Ti$_{2}$Fe$_{2}$O$_{7}$ (space group C2/m) by DFT-HSE06 => highest zone-centre vibrational wavenumber from HSE06, excluding the LO shift 921 cm-1, Raman scattering efficiency of the strongest peak above 50 cm⁻¹ (HSE06) 260.2 10⁻⁹ per cm and steradian, HSE06 Raman efficiency summed over all non-longitudinal modes above 50 cm⁻¹ 1840.7 10⁻⁹ per cm and steradian, area of the dominant Raman line normalised to that of the whole spectrum, from the HSE06 hybrid functional 14 %
CaYO$_{4}$ (space group Cm) by DFT-HSE06 => highest zone-centre vibrational wavenumber from HSE06, excluding the LO shift 1294 cm-1, Raman scattering efficiency of the strongest peak above 50 cm⁻¹ (HSE06) 159.1 10⁻⁹ per cm and steradian, HSE06 Raman efficiency summed over all non-longitudinal modes above 50 cm⁻¹ 452.4 10⁻⁹ per cm and steradian, area of the dominant Raman line normalised to that of the whole spectrum, from the HSE06 hybrid functional 35 %, frequency of the highest-intensity Raman-active mode at the HSE06 level 1294 cm-1
Ti$_{4}$PbCa$_{3}$O$_{12}$ (space group Pm) by DFT-HSE06 => highest zone-centre vibrational wavenumber from HSE06, excluding the LO shift 837 cm-1, integrated molar absorption coefficient of the strongest IR line at the HSE06 level 4852 km/mol per formula unit, total IR intensity per unit volume (HSE06) 153.55 km/mol per Å³, HSE06-calculated ratio of the strongest infrared line's strength to the summed strength of all lines 14 %
BiNd$_{3}$O$_{6}$ (space group Ia$\bar{3}$) by DFT-HSE06 => highest zone-centre vibrational wavenumber from HSE06, excluding the LO shift 537 cm-1
P2-CoNaO$_{2}$ (space group P6$_{3}$/mmc) by DFT-HSE06 => highest zone-centre vibrational wavenumber from HSE06, excluding the LO shift 684 cm-1, Raman scattering efficiency of the strongest peak above 50 cm⁻¹ (HSE06) 94.0 10⁻⁹ per cm and steradian, HSE06 Raman efficiency summed over all non-longitudinal modes above 50 cm⁻¹ 176.7 10⁻⁹ per cm and steradian, area of the dominant Raman line normalised to that of the whole spectrum, from the HSE06 hybrid functional 53 %, frequency of the highest-intensity Raman-active mode at the HSE06 level 618 cm-1 [measured: CoNaO2 (alpha, three-layer hexagonal cell, R-3m): highest zone-centre phonon = 586.4 cm⁻¹ (powder, 300 K, Raman)]
CrGdO$_{3}$ (space group Pnma) by DFT-HSE06 => highest zone-centre vibrational wavenumber from HSE06, excluding the LO shift 720 cm-1, integrated molar absorption coefficient of the strongest IR line at the HSE06 level 742 km/mol per formula unit, total IR intensity per unit volume (HSE06) 80.64 km/mol per Å³, HSE06-calculated ratio of the strongest infrared line's strength to the summed strength of all lines 17 %
SnInAgSe$_{4}$ (space group I$\bar{4}$) by DFT-HSE06 => highest zone-centre vibrational wavenumber from HSE06, excluding the LO shift 238 cm-1, integrated molar absorption coefficient of the strongest IR line at the HSE06 level 311 km/mol per formula unit, total IR intensity per unit volume (HSE06) 5.00 km/mol per Å³, HSE06-calculated ratio of the strongest infrared line's strength to the summed strength of all lines 31 %, frequency ω of the mode with the highest IR intensity at the HSE06 level 207 cm-1
AgScTe2 (space group P-421m) by DFT-HSE06 => highest zone-centre vibrational wavenumber from HSE06, excluding the LO shift 204 cm-1, Raman scattering efficiency of the strongest peak above 50 cm⁻¹ (HSE06) 5060.4 10⁻⁹ per cm and steradian, HSE06 Raman efficiency summed over all non-longitudinal modes above 50 cm⁻¹ 7573.0 10⁻⁹ per cm and steradian, area of the dominant Raman line normalised to that of the whole spectrum, from the HSE06 hybrid functional 67 %, frequency of the highest-intensity Raman-active mode at the HSE06 level 172 cm-1
CNI (space group R3m) by HSE06+D3 => highest zone-centre vibrational wavenumber from HSE06, excluding the LO shift 2280 cm-1, Raman scattering efficiency of the strongest peak above 50 cm⁻¹ (HSE06) 440.5 10⁻⁹ per cm and steradian, area of the dominant Raman line normalised to that of the whole spectrum, from the HSE06 hybrid functional 40 %, HSE06 Raman efficiency summed over all non-longitudinal modes above 50 cm⁻¹ 1114.0 10⁻⁹ per cm and steradian [measured: highest zone-centre phonon = 2172 cm⁻¹ (78 K, Raman)]
CuPt-ordered AlGaAs$_{2}$ by DFT-HSE06 => highest zone-centre vibrational wavenumber from HSE06, excluding the LO shift 367 cm-1, integrated molar absorption coefficient of the strongest IR line at the HSE06 level 472 km/mol per formula unit, total IR intensity per unit volume (HSE06) 11.65 km/mol per Å³, HSE06-calculated ratio of the strongest infrared line's strength to the summed strength of all lines 44 %, frequency ω of the mode with the highest IR intensity at the HSE06 level 362 cm-1
BaLi$_{2}$I$_{4}$ (space group I$\bar{4}$2d) by DFT-HSE06 => highest zone-centre vibrational wavenumber from HSE06, excluding the LO shift 306 cm-1, integrated molar absorption coefficient of the strongest IR line at the HSE06 level 383 km/mol per formula unit, total IR intensity per unit volume (HSE06) 5.01 km/mol per Å³, HSE06-calculated ratio of the strongest infrared line's strength to the summed strength of all lines 28 %
AlGa$_{2}$N$_{3}$ (space group Imm2) by DFT-HSE06 => highest zone-centre vibrational wavenumber from HSE06, excluding the LO shift 718 cm-1, integrated molar absorption coefficient of the strongest IR line at the HSE06 level 1639 km/mol per formula unit, total IR intensity per unit volume (HSE06) 85.12 km/mol per Å³, HSE06-calculated ratio of the strongest infrared line's strength to the summed strength of all lines 29 %, frequency ω of the mode with the highest IR intensity at the HSE06 level 597 cm-1
YVO4 (space group I41/amd) by DFT-HSE06 => highest zone-centre vibrational wavenumber from HSE06, excluding the LO shift 938 cm-1, integrated molar absorption coefficient of the strongest IR line at the HSE06 level 2881 km/mol per formula unit, total IR intensity per unit volume (HSE06) 75.92 km/mol per Å³, HSE06-calculated ratio of the strongest infrared line's strength to the summed strength of all lines 48 %, frequency ω of the mode with the highest IR intensity at the HSE06 level 800 cm-1 [measured: highest zone-centre phonon = 891.1 cm⁻¹ (Raman)]
β-NiC$_{2}$O$_{4}$ by DFT-HSE06 => highest zone-centre vibrational wavenumber from HSE06, excluding the LO shift 1694 cm-1, integrated molar absorption coefficient of the strongest IR line at the HSE06 level 2772 km/mol per formula unit, total IR intensity per unit volume (HSE06) 60.33 km/mol per Å³, HSE06-calculated ratio of the strongest infrared line's strength to the summed strength of all lines 65 %, frequency ω of the mode with the highest IR intensity at the HSE06 level 1663 cm-1
NiAsO3 (space group P1) by DFT-HSE06 => highest zone-centre vibrational wavenumber from HSE06, excluding the LO shift 880 cm-1, Raman scattering efficiency of the strongest peak above 50 cm⁻¹ (HSE06) 68.9 10⁻⁹ per cm and steradian, HSE06 Raman efficiency summed over all non-longitudinal modes above 50 cm⁻¹ 500.6 10⁻⁹ per cm and steradian, area of the dominant Raman line normalised to that of the whole spectrum, from the HSE06 hybrid functional 14 %, frequency of the highest-intensity Raman-active mode at the HSE06 level 863 cm-1
Sr3Bi2Te2S4 (space group R-3m) by HSE06+D3 => highest zone-centre vibrational wavenumber from HSE06, excluding the LO shift 284 cm-1, HSE06-calculated ratio of the strongest infrared line's strength to the summed strength of all lines 29 %, integrated molar absorption coefficient of the strongest IR line at the HSE06 level 1674 km/mol per formula unit, total IR intensity per unit volume (HSE06) 18.89 km/mol per Å³
GaZn$_{2}$CuTe$_{4}$ (space group I$\bar{4}$2m) by DFT-HSE06 => highest zone-centre vibrational wavenumber from HSE06, excluding the LO shift 203 cm-1, HSE06-calculated scattering efficiency S of the strongest Raman band in the 150–450 cm⁻¹ region 618.7 10⁻⁹ per cm and steradian, total Raman scattering efficiency in the 150–450 cm⁻¹ range (HSE06, LO modes excluded) 986.0 10⁻⁹ per cm and steradian, fraction of the full spectrum's integrated Raman intensity due to the strongest line from 150 to 450 cm⁻¹, calculated with HSE06 12 %, HSE06 phonon frequency ω of the strongest Raman-active mode with 150 < ω < 450 cm⁻¹ 154 cm-1
BiErO$_{3}$ (space group R3c) by DFT-HSE06 => highest zone-centre vibrational wavenumber from HSE06, excluding the LO shift 644 cm-1, integrated molar absorption coefficient of the strongest IR line at the HSE06 level 1097 km/mol per formula unit, total IR intensity per unit volume (HSE06) 54.18 km/mol per Å³, HSE06-calculated ratio of the strongest infrared line's strength to the summed strength of all lines 25 %
Mg2ZrO4 (space group C2/m) by DFT-HSE06 => highest zone-centre vibrational wavenumber from HSE06, excluding the LO shift 728 cm-1, Raman scattering efficiency of the strongest peak above 50 cm⁻¹ (HSE06) 25.5 10⁻⁹ per cm and steradian, HSE06 Raman efficiency summed over all non-longitudinal modes above 50 cm⁻¹ 82.0 10⁻⁹ per cm and steradian, area of the dominant Raman line normalised to that of the whole spectrum, from the HSE06 hybrid functional 31 %, frequency of the highest-intensity Raman-active mode at the HSE06 level 407 cm-1
InAsS$_{3}$ (space group Cmc2$_{1}$) by HSE06+D3 => highest zone-centre vibrational wavenumber from HSE06, excluding the LO shift 362 cm-1, Raman scattering efficiency of the strongest peak above 50 cm⁻¹ (HSE06) 5468.7 10⁻⁹ per cm and steradian, area of the dominant Raman line normalised to that of the whole spectrum, from the HSE06 hybrid functional 20 %, HSE06 Raman efficiency summed over all non-longitudinal modes above 50 cm⁻¹ 27267.7 10⁻⁹ per cm and steradian
Gd$_{2}$CaO$_{4}$ (space group Fd$\bar{3}$m) by DFT-HSE06 => highest zone-centre vibrational wavenumber from HSE06, excluding the LO shift 545 cm-1, integrated molar absorption coefficient of the strongest IR line at the HSE06 level 3150 km/mol per formula unit, total IR intensity per unit volume (HSE06) 45.63 km/mol per Å³, HSE06-calculated ratio of the strongest infrared line's strength to the summed strength of all lines 60 %, frequency ω of the mode with the highest IR intensity at the HSE06 level 249 cm-1
Cu$_{3}$AsTe$_{4}$ (space group I$\bar{4}$2m) by DFT-HSE06 => highest zone-centre vibrational wavenumber from HSE06, excluding the LO shift 220 cm-1
perovskite MnGdO$_{3}$ by DFT-HSE06 => highest zone-centre vibrational wavenumber from HSE06, excluding the LO shift 666 cm-1, integrated molar absorption coefficient of the strongest IR line at the HSE06 level 767 km/mol per formula unit, total IR intensity per unit volume (HSE06) 75.17 km/mol per Å³, HSE06-calculated ratio of the strongest infrared line's strength to the summed strength of all lines 18 %, frequency ω of the mode with the highest IR intensity at the HSE06 level 371 cm-1
GeVO$_{4}$ (space group I4$_{1}$/amd) by DFT-HSE06 => highest zone-centre vibrational wavenumber from HSE06, excluding the LO shift 975 cm-1, Raman scattering efficiency of the strongest peak above 50 cm⁻¹ (HSE06) 225.1 10⁻⁹ per cm and steradian, HSE06 Raman efficiency summed over all non-longitudinal modes above 50 cm⁻¹ 1150.9 10⁻⁹ per cm and steradian, area of the dominant Raman line normalised to that of the whole spectrum, from the HSE06 hybrid functional 20 %